Simulation summary

HSE06 predicts that Rb3Au3Sb2 (space group R-3m) has a computed min. direct gap of 1.70 eV.

r2SCAN+U predicts that perovskite InCrO3 has a crystal density of 6.78 g/cm3 and an energy above the lowest-energy combination of other phases of 39 meV/atom.

r2SCAN+rVV10 predicts that CdInSbTe(01-15) (space group R3m) (remark: may be polar) has a surface energy σ of 0.60 J m-2.

r2SCAN+U gives Ti15VO24 (space group P1) (remark: the magnetic order is undecided) a maximum magnetic moment on an individual atom of 2.04 μ_B, a saturation magnetization of 0.00 T and a magnetic energy difference ΔE = E_other − EFM (lowest-energy other order) of -5 meV per magnetic atom.

a photovoltaic cell's simulation (drift-diffusion, with HSE06's gap and AMSET on r2SCAN's bands) gives α-zinc diphosphide (space group P4_32_12) a PCE under a 638 nm laser of 0.00 %.

G0W0@HSE06 predicts that Cu2V2O7 (copper(II) pyrovanadate) (space group P-1) has a smallest direct QP gap between same-spin bands from one-shot GW on HSE06 of 4.32 eV, a CBM spin splitting ΔE_CBM (G₀W₀/HSE06) of 0.00 eV, an Eg (G0W0/HSE06) of 4.23 eV and a VBM spin splitting (G0W0, HSE06 starting point) of 0.00 eV. In the lab, Cu2V2O7 (C2/c) shows a band gap of 2.22 eV (powder, diffuse reflectance).

r2SCAN gives Mg5Au4Ge (space group P4/mmm) a crystal density of 9.17 g/cm3, an energy above the lowest-energy combination of other phases of 46 meV/atom, a cohesive energy of 3.11 eV/atom and a density of states at the Fermi level of 0.26 per eV per atom.

r2SCAN gives Fe3GaSi2 (space group P212121) a maximum magnetic moment on an individual atom of 1.81 μ_B, a saturation magnetization of 0.74 T, a spin polarization ratio at the Fermi energy (absolute value) of 59 % and a magnetic energy difference ΔE = E_other − EFM (lowest-energy other order) of 36 meV per magnetic atom.